DFT results

InO₃Sc in R3c; DFT (PBEsol); volume: 12.2 Å³/atom
In₂O₇Si₂ in C2/m; DFT (PBE); volume: 12.5 Å³/atom; vs lab value: volume = 11.89 Å³/atom (300 K, diffraction)
FK in Fm3̄m, +2% axial strain in the [001] direction; PET-OMAD-S+D3(BJ) (machine-learned potential); volume: 18.1 Å³/atom; vs lab value: unstrained FK (Fm-3m): volume = 19.11 Å³/atom (diffraction)
Co₃Li₂O₈Sb in R3̄m; PET-OMat-S (machine-learned potential); volume: 10.0 Å³/atom
IrWO5 in Amm2; PET-MAD-S 1.6 (machine-learned potential); volume: 13.0 Å³/atom
alpha-AlF₄Rb in P4/mbm; PET-MAD-S 1.6 (machine-learned potential); volume: 13.7 Å³/atom; vs lab value: volume = 13.75 Å³/atom (diffraction)
Fe₂NbZr in Amm2; r2SCAN meta-GGA; volume: 15.0 Å³/atom
B₂CoNi in Pmn2₁; SevenNet-l3i5 (machine-learned potential); volume: 7.9 Å³/atom
SmMnO3 in Pnma; PBE+U; volume: 12.2 Å³/atom; vs lab value: volume = 11.73 Å³/atom (diffraction)
ZrTi3Si4 in Pmm2; PET-OMat-S (machine-learned potential); volume: 15.7 Å³/atom
InBSb2 in P3m1; PET-OMat-S (machine-learned potential); volume: 25.9 Å³/atom
LiFeS2O8 in C2/m; SevenNet-l3i5 (machine-learned potential); volume: 12.2 Å³/atom